Computed values

When tetragonal Al3Cu [I4/mmm, No. 139] is calculated with PBEsol, the lattice constant a is 3.897 Å, the lattice constant c is 7.794 Å, the density is 4.054 g/cm³ and the mean distance to the nearest neighbour is 2.756 Å. We ran SCAN on tetragonal GeMg2 [I4/mcm, No. 140] and found that its density of states within about 0.2 eV of the Fermi level is 0.372 states/eV per atom. We ran r2SCAN on beta-N3Na and found that its lattice constant a is 3.588 Å, its lattice constant c is 15.27 Å, its density is 1.903 g/cm³, its mean distance to the nearest neighbour is 1.505 Å, its shortest distance from Na to its first shell of neighbours is 2.481 Å and its longest distance from Na to its first shell of neighbours is 2.481 Å. Experiment gives it a = 3.646, c = 15.223 Å (diffraction) and a density of 1.846 g/cm³ (hexagonal, 293 K). When WSiC2 [P63mc] is calculated with PBEsol (remark: without LO-TO splitting), the highest zone-center phonon is 781 cm-1. When rhombohedral GeSSeSn [R3m, No. 160] is calculated with HSE06, the calculated smallest direct gap is 0.355 eV. When NaCl-type SeY is calculated with PBEsol, the elastic constant C44 is 14.07 GPa, the Poisson's ratio (Hill average) is 0.326, the longitudinal speed of sound in a polycrystal is 4.697 km/s, the transverse speed of sound in a polycrystal is 2.389 km/s and the elastic Debye temperature is 280.0 K. We ran AM05 on NaCl-type AsSc and found that its density of states within about 0.2 eV of the Fermi level is 0.139 states/eV per atom, its shear modulus (Hill average) is 56.40 GPa, its Young's modulus (Hill average) is 140.5 GPa, its elastic constant C11 is 213.2 GPa, its elastic constant C12 is 31.46 GPa and its elastic constant C44 is 40.58 GPa. We ran PBEsol on MgO (+1.2% equibiaxial strain in (001)) and found that its density is 3.512 g/cm³, its mean distance to the nearest neighbour is 2.093 Å, its shortest distance from Mg to its first shell of neighbours is 2.093 Å, its longest distance from Mg to its first shell of neighbours is 2.134 Å and its strain normal to the (001) plane is -0.722 %. When unstrained MgO (periclase, Fm-3m) is measured, the density is 3.6 g/cm³ (298 K). We ran PBEsol on δ′-NNb [P63/mmc, No. 194] and found that its lowest optical phonon at the zone centre (negative if imaginary) is 176.6 cm⁻¹, its resistivity from phonons at 300 K (in the basal plane) is 15.86 μΩ cm, its resistivity from phonons at 300 K (along c) is 12.97 μΩ cm, its electron-phonon coupling constant λ is 0.187 and its electrons' mean free path at 300 K is 15.46 nm. When NNb (fcc, Fm-3m) is measured, the resistivity is 78 μΩ cm. When NNb (phase not stated) is measured, the resistivity is 78 μΩ cm and the electron–phonon coupling constant is 0.95 (femtosecond pump-probe reflectivity). When cubic Br3Cu4I [P-43m, No. 215] is calculated with GFN1-xTB (tight binding), the electron effective mass is 0.28 m_e. When B11 CuTi (-2.4% equibiaxial strain in (110)) is calculated with EAM (force field), the volume is 14 Å³/atom. As measured, unstrained CuTi (P4/nmm) has a volume of 14.22 Å³/atom (diffraction). We ran PET-OMAD-S (machine-learned potential) on cubic In3N4Zr [Pm-3m, No. 221] and found that its formation energy is -0.3 eV/atom. We ran r²SCAN+rVV10 on tetragonal Al2NP [P-4m2, No. 115] (remark: doubtful) and found that its density of states within about 0.2 eV of the Fermi level is 0.047 states/eV per atom. We ran r2SCAN on AlB2-type B2Nb [P6/mmm, No. 191] and found that its resistivity from phonons at 300 K (in the basal plane) is 9.843 μΩ cm, its resistivity from phonons at 300 K (along c) is 9.855 μΩ cm, its electron-phonon coupling constant λ is 0.801 and its electrons' mean free path at 300 K is 6.681 nm. In experiments on it, the resistivity is 32 μΩ cm (300 K), the resistivity is 12 μΩ cm (298 K, probably sintered sample) and the electron–phonon coupling constant is 0.36 (polycrystal, by McMillan's formula, McMillan formula from calorimetric Tc and Debye temperature). When InAl3P4 [I-42m] is calculated with PBEsol, the transverse speed of sound in a polycrystal is 3.692 km/s and the elastic Debye temperature is 440.2 K. We ran MACE-MPA-0 (machine-learned potential) on Ge (-1.5% equibiaxial strain in (001)) and found that its energy relative to the unstrained cell is 3.904 meV/atom and its mean in-plane stress, positive in tension is -1.794 GPa.